Simulation summary

MACE-MPA-0 (machine-learned potential) gives Ag2PdO2 (Immm, #71) ((001)-plane biaxial strain: +2.4%) an average volume per atom of 14.6 Å^3/atom. When unstrained Ag2PdO2 (Immm) is measured, the volume is 13.56 Å³/atom (diffraction). DFT (PBEsol) predicts that Al2Sc3N5 (C2/m) has an effective mass of electrons of 0.32 m_0. revTPSS gives Ge2As2Te5 (P3m1, #156) (remark: doubtful: it includes the strain energy of another functional's geometry) an energy relative to the P-3m1 ordering with 29% unlike pairs of 11.91 meV atom⁻¹. LDA (VWN) gives Na2CuCl3 (P-3m1) (at 12 GPa) a calculated electronic band gap of 2.55 eV. DFT (PBEsol) predicts that Zn3Al2SnO8 (Cm) (on the lattice of Cd3Al2SnO8) has a calculated electronic band gap of 1.15 eV. rSCAN gives LuGa3O6 (Cm, #8) a calculated electronic band gap of 2.92 eV. PBEsol0 gives YSc2Ga2N5 (Imm2, #44) (at the lattice parameters of YSc2In2N5) a calculated electronic band gap of 2.35 eV. GFN1-xTB (tight binding) gives MgZnGa4O8 (F-43m, #216) ((110)-plane biaxial strain: -2.4%) a strain-induced change in total energy of 7.237 meV atom⁻¹ and an average of the two in-plane principal stresses (tension taken as positive) of -4.363 GPa. GFN1-xTB (tight binding) predicts that WMoS2Se2 (P-6m2) (+1% uniaxial strain along [1-100]) (remark: doubtful: it relaxed to a cell whose proportions differ from the given one's by over 8%) has a hole eff. mass (directional harmonic avg.) of 1.086 m_0, a strain-induced change in total energy of 0.872 meV atom⁻¹ and a uniaxial stress (+ tensile, − compressive) of 1.526 GPa. DFT (PBEsol) predicts that ZrHfO4 (Cmmm, #65) (remark: doubtful: it includes the strain energy of another functional's geometry) has an enthalpy of formation of -3.60 eV/atom. DFT (r2SCAN) gives NaLiPd6 (C2/m) an average volume per atom of 15.0 Å^3/atom. SevenNet-l3i5 (machine-learned potential) gives rutile germanium dioxide (P42/mnm, #136) (-1.6% strain applied along the [100] axis) an average volume per atom of 9.7 Å^3/atom. Experimentally, unstrained GeO2 (P42/mnm) has a volume of 9.26 Å³/atom (diffraction). MACE-MPA-0+D3(BJ) (machine-learned potential) predicts that WMo3S7Te (P3m1, #156) ((0001)-plane biaxial strain: -2%) has a strain-induced change in total energy of 15.04 meV atom⁻¹ and an average of the two in-plane principal stresses (tension taken as positive) of -6.880 GPa. hybrid DFT (HSE06) gives Zr4SeTe7 (P3m1, #156) (at the lattice parameters of Mo4SeTe7) a calculated electronic band gap of 0.00 eV. r2SCAN+rVV10 predicts that Ni6SiTe2 (I4mm, #107) (remark: doubtful: it includes the strain energy of another functional's geometry) has an enthalpy of formation of -0.27 eV/atom. DFT (r2SCAN) gives BaPbSn2O6 (Amm2, #38) (-4.5% equibiaxial strain in (100), other strain components zero) an average nearest-neighbor distance of 2.119 angstrom.